With a Pourbaix diagram (r²SCAN, with tabulated energies of ions and oxides), we obtain for BiMnNbO<sub>6</sub> (bismuth manganese niobium oxide) in P312 (pH: 0) a largest driving force to decompose in water at pH 0 from 1.23 to 1.8 V of 0.11 eV per atom, a largest share of its atoms other than O and H that dissolve or leave as gas at pH 0 from 1.23 to 1.8 V of 33 % and a volume of the solids with oxygen that it turns into where it is least stable at pH 0 from 1.23 to 1.8 V, over its own of 0.8.